First-principles data

* AgBSi in P63/mmc, at 2.5 GPa: PBE volume 14.1 Å^3/atom
* Ta6CN5 in P2/m, at 1.5 GPa: PET-OMAD-S (machine-learned potential) volume 10.5 Å^3/atom
* Ti2ZrCN2 in P3m1, #156, uniaxial strain ∥ [1-100]: +1%: PET-OMat-S (machine-learned potential) volume 10.8 Å^3/atom
* TiVO4 in Cmmm, #65, +1.2% biaxial strain parallel to (100): PBEsol volume 10.2 Å^3/atom
* Pb3HfTi2O9 in Cmmm, #65, at 2 GPa: BLYP volume 13.5 Å^3/atom
* MoReTe4 in P-6m2, #187: rev-vdW-DF2 volume 25.5 Å^3/atom
* Li2TeO3 in Cc, #9, +1% biaxial strain parallel to (100): LDA volume 11.9 Å^3/atom; vs lab value: unstrained Li2TeO3 (C2/m): volume 27.53 Å³/atom (diffraction)
* K5NCl2 in P4/mmm, #123: revPBE volume 34.8 Å^3/atom